Calculated properties

[DFT (PBE)] ScCu2 (I4/mmm, #139), +1.6% isotropic strain within the (001) plane: volume per atom = 15.6 Å³/atom
[CHGNet 0.3.0 (machine-learned potential)] B2 RuAl (Pm-3m), -3% biaxial strain in the (001) plane: volume per atom = 13.2 Å³/atom [observed: unstrained RuAl (Pm-3m): volume 13.39 Å³/atom (diffraction)]
[DFT (PBEsol)] Pb2P2S7 (C2, #5), -1% axial strain in the [001] direction: volume per atom = 23.9 Å³/atom
[SevenNet-0 (machine-learned potential)] TiAl (P-6m2, #187), under 8 GPa: volume per atom = 15.7 Å³/atom
[PET-OMAD-S+D3(BJ) (machine-learned potential)] Sb4Al2P3As3 (P3m1, #156): volume per atom = 26.7 Å³/atom
[rigid-ion Morse (force field)] Sr3ZrTi2O9 (P-3m1, #164), -0.75% isotropic strain within the (11-20) plane: volume per atom = 12.7 Å³/atom
[PET-OMat-S (machine-learned potential)] HfTiZr2O8 (I-42m, #121), -1.5% isotropic strain within the (110) plane: volume per atom = 11.1 Å³/atom
[DFT (PBEsol)] ScTaC2 (R-3m, #166), +1.6% isotropic strain within the (0001) plane: volume per atom = 11.7 Å³/atom